Formula; Space group; Case; measured; Method; Remark; Result
zinc-blende InP; F-43m; -; highest zone-centre phonon = 308.2 cm⁻¹ (zincblende, 4.2 K, quoted from earlier work); PET-OMAD-S (machine-learned potential); without LO-TO splitting; highest-frequency Γ mode without LO–TO splitting 295 cm-1
CuAu-ordered Ga2AsSb; P-4m2; -; -; revPBE+D3(BJ); -; cell volume per atom 25.5 Å^3/atom
cubic Ba2RuTaO6; Fm-3m; -; -; PBE; -; "near-Fermi-level density of states (DOS, window half-width ≈ 0.2 eV) 0.350 states/eV per atom; spin polarisation near the Fermi level -80.36 %; largest atomic spin magnetic moment 0.555 Bohr magnetons"
tetragonal MgAu; P4/nmm; -; -; PBEsol; -; "near-Fermi-level density of states (DOS, window half-width ≈ 0.2 eV) 0.342 states/eV per atom; mean Fermi speed 9.522 10⁵ m/s; isotropically averaged Drude plasma energy 7.649 eV; basal-plane Drude plasma energy ħω_p 7.917 eV; Drude plasma energy ħω_p along the c axis 7.082 eV; directionally averaged resistivity–mean free path product 9.520 10⁻¹⁶ Ω m²"
cubic Sr4SO3; Pm-3m; -; -; PET-OMAD-S+D3(BJ) (machine-learned potential); -; cell volume per atom 19.1 Å^3/atom
tetragonal NbRu2Al; P4/mmm; -; -; PBEsol; without LO-TO splitting; highest-frequency Γ mode without LO–TO splitting 373 cm-1
ZnO; -; -; a = 3.249, c = 5.206 Å (298 K, diffraction), density = 5.68 g/cm³ (hexagonal (6mm), single crystal); PBEsol; -; "a-axis length 3.237 Å; c lattice constant 5.225 Å; density 5.698 g cm⁻³; mean nearest-neighbour distance 1.973 Å; shortest Zn–neighbor distance in the first coordination shell 1.973 Å; maximum first-shell Zn–neighbour separation r_max 1.980 Å"
shandite-type Ni3Sn2S2; R-3m; [0001] axis strained uniaxially by +2.4%; -; PBEsol; -; "near-Fermi-level density of states (DOS, window half-width ≈ 0.2 eV) 0.550 states/eV per atom; ΔE vs. the undeformed cell 3.949 meV/atom; uniaxial stress (tension positive) 3.078 GPa"